Computed values

We ran r2SCANh on Sn4SiGe3 (Cm) and found that its computed smallest direct gap is 0.195 eV.

We ran GW (G₀W₀@r2SCAN) on MgIn2SnN4 (I-42m) and found that its computed smallest direct gap is 1.176 eV.

When MgHgZnSe3 (P3m1) (under biaxial strain of -3% in the (11-20) plane) is calculated with PBEsol, the computed smallest direct gap is 0.199 eV.

When NaZnSb (P63/mmc) is calculated with RS-DDH+SOC, the computed smallest direct gap is 1.123 eV.

We ran TPSS on BaH2CdO2Cl2 (P3m1) and found that its computed smallest direct gap is 3.332 eV.

We ran evGW0@r2SCAN on SrCaO2 (P4/mmm) and found that its computed smallest direct gap is 5.997 eV.

When CaAg2Se2 (I4/mmm) (in the unit cell of SrAg2Se2) is calculated with HSE12s, the computed smallest direct gap is 0.988 eV and the median energy of the optical transitions is 4.105 eV.

When HfSiO4 (I4_1/amd) (+0.5% uniaxial strain parallel to [001]) is calculated with HSE06, the computed smallest direct gap is 7.631 eV, the energy relative to the unstrained cell is 0.342 meV/atom and the uniaxial stress, positive in tension is 2.024 GPa.

Experimentally, unstrained KTaO3 (Pm-3m) has a smallest direct gap of 4.15 eV (295 K, spectroscopic ellipsometry). When KTaO3 (Pm-3m) (+2% uniaxial strain along [111]) is calculated with DD-r2SCANH, the computed smallest direct gap is 4.751 eV.

When LiHgBiF6 (P3) is calculated with DD-RSH-CAM, the computed smallest direct gap is 7.614 eV.

Experimentally, MgCl2 (R-3m) has a band gap of 9.2 eV. When CdI2-type MgCl2 is calculated with DD-RSH-CAM, the computed smallest direct gap is 8.746 eV.

We ran optB86b-vdW on KSeO2F (P2_1/m) (+1.6% uniaxial strain parallel to [100]) and found that its computed smallest direct gap is 3.804 eV.

When BeZnS2 (P-4m2) (under biaxial strain of +3% in the (001) plane) is calculated with WC, the computed smallest direct gap is 3.003 eV.

When GeSiC (Imm2) (+1.5% uniaxial strain parallel to [100]) is calculated with r2SCAN (remark: doubtful: the gap is so narrow that the bands may be crossed or inverted), the computed smallest direct gap is 0.063 eV.

We ran HSE06 on Ge2Si3 (Imm2) and found that its computed smallest direct gap is 0.931 eV.

When Al5C3N (P6_3mc) ((10-10) biaxial strain, ε∥ = +3%, ε⊥ = 0) is calculated with evGW0@r2SCAN, the computed smallest direct gap is 2.534 eV.

When Al5P4Sb (R3m) is calculated with HSE06, the computed smallest direct gap is 1.435 eV.

We ran HSE06 on Sr2AlO3H (I4mm) (under biaxial strain of -1.5% in the (110) plane) and found that its computed smallest direct gap is 6.002 eV.

As measured, TiO2 (P42/mnm) has a smallest direct gap of 3.2 eV (rutile). We ran AM05 on rutile TiO2 and found that its computed smallest direct gap is 1.865 eV.

When In5GaAl2O12 (P1) (under biaxial strain of +2% in the (100) plane) is calculated with LDA, the computed smallest direct gap is 1.807 eV.

When Au2HgGeS2Te2 (C2) is calculated with LC-ωPBE, the computed smallest direct gap is 6.524 eV.

In experiments on Si3N4 (c (cubic), Fd-3m), the band gap is 4.8 eV. We ran DD-r2SCANH on beta-Si3N4 and found that its computed smallest direct gap is 7.218 eV.

When ScHAt2 (P63/mmc) is calculated with HSE06+D3, the computed smallest direct gap is 2.911 eV.

When CdHg2Zn2S5 (R3m) is calculated with MGGAC, the computed smallest direct gap is 1.480 eV.

We ran evGW0@r2SCAN on Ga2Al2PAs3 (Amm2) (on the lattice of Ga2Al2PSb3) and found that its computed smallest direct gap is 0.926 eV.

When AlSiCN (P3m1) (+1.5% biaxial strain in the (11-20) plane) is calculated with HSE06, the computed smallest direct gap is 5.032 eV.

We ran MN15-L on CsAgTe (P-6m2) and found that its computed smallest direct gap is 0.652 eV.

We ran HSE06 on GaAl3N3P (Amm2) (-1% uniaxial strain parallel to [010]) and found that its computed smallest direct gap is 0.427 eV.

Measurements on Ga3AlN4 (alloy, P63mc) find a band gap of 3.95 eV (film, 106 nm, 300 K, spectroscopic ellipsometry). When Ga3AlN4 (R3m) is calculated with r2SCAN+D3(BJ)-ATM, the computed smallest direct gap is 2.659 eV.

We ran HSE06 on K2CaCl4 (C2/m) ((010) biaxial strain, ε∥ = +2%, ε⊥ = 0) and found that its computed smallest direct gap is 6.362 eV.

When LaAgMo2O8 (I-4) (at 20 GPa) is calculated with RS-DDH+SOC, the computed smallest direct gap is 3.325 eV.

We ran HSE06 on Al3P2As (Imm2) (-1.6% biaxial strain in the (001) plane) and found that its computed smallest direct gap is 2.252 eV.